Simulation summary

HSEsol run on Bi12CuIn19O48 (P-1) finished: volume per atom = 14.2 Å³ per atom
r2SCAN+rVV10 run on Rb3Mg3CH3Br8 (Pnma) finished: volume per atom = 24.6 Å³ per atom
r2SCAN run on Hf2Zr5TlC6Bi (P3m1) finished: volume per atom = 16.0 Å³ per atom
r2SCAN+rVV10 run on Li2PbTeO6 (R-3) finished: volume per atom = 11.1 Å³ per atom
r2SCAN run on CaZrP2 (P-3m1) finished: volume per atom = 21.9 Å³ per atom
HSE06+D3 run on Na2CdSiSe4 (I-4) finished: volume per atom = 25.8 Å³ per atom
r2SCAN run on Mg3Rh2F12 (P-421m) finished: volume per atom = 11.6 Å³ per atom
PBEsol run on CsCuSiTe2S (C2221) finished: volume per atom = 30.5 Å³ per atom
r2SCAN run on Na2Mg5Al18O32F2 (R-3m) finished: volume per atom = 10.5 Å³ per atom
r2SCAN run on LaTaO4 (I41/amd) finished: volume per atom = 16.6 Å³ per atom; vs measured: LaTaO4 (Cmc21): volume = 13.72 Å³/atom (diffraction)
r2SCAN run on Li13W15N28 (R3) finished: volume per atom = 9.6 Å³ per atom
r2SCAN+rVV10 run on ZnBeSe2 (Pmc21) finished: volume per atom = 19.6 Å³ per atom
r2SCAN+rVV10 run on GaNbSi22O48 (C2) finished: volume per atom = 12.6 Å³ per atom
r2SCAN run on AlSi10C12P (P3) finished: volume per atom = 10.4 Å³ per atom
r2SCAN+rVV10 run on AgGa7Se8 (P-3m1) finished: volume per atom = 24.8 Å³ per atom
r2SCAN run on Bi2Sn2S5 (Pnma) finished: volume per atom = 26.1 Å³ per atom
r2SCAN run on Sc2CO (Fd-3m) finished: volume per atom = 12.0 Å³ per atom
r2SCAN run on TiV2Tc2 (R-3m) finished: volume per atom = 14.0 Å³ per atom
HSE06 run on YB3C3 (Pm-3n) finished: volume per atom = 7.8 Å³ per atom
r2SCAN run on TiW3N6 (P63/mcm) finished: volume per atom = 11.1 Å³ per atom
HSE06 run on NaPd2GaSe4 (I-42d) finished: volume per atom = 28.7 Å³ per atom
r2SCAN+D4 run on Hf4Te23 (C2/m) finished: volume per atom = 35.5 Å³ per atom
HSE06 run on Hg5Ga2Se8 (I-4m2) finished: volume per atom = 27.8 Å³ per atom
r2SCAN run on W8TcSi (Pmma) finished: volume per atom = 15.4 Å³ per atom
r2SCAN run on KNaThIn2Pb3 (Pmm2) finished: volume per atom = 29.5 Å³ per atom
r2SCAN run on BaGeC (Cmcm) finished: volume per atom = 24.8 Å³ per atom
PBEsol run on ZrRuB (Pmma) finished: volume per atom = 13.0 Å³ per atom
PBE0 run on Y2Zr5O13 (P1) finished: volume per atom = 11.9 Å³ per atom
r2SCAN run on CaBiMgO2(AsO4) (Pnma) finished: volume per atom = 14.2 Å³ per atom
r2SCAN run on DyAlO3 (Pnma) finished: volume per atom = 10.1 Å³ per atom
r2SCAN run on ZrBe2C2 (P-3m1) finished: volume per atom = 9.4 Å³ per atom
r2SCAN run on LaWN2 (Pnma) finished: volume per atom = 13.8 Å³ per atom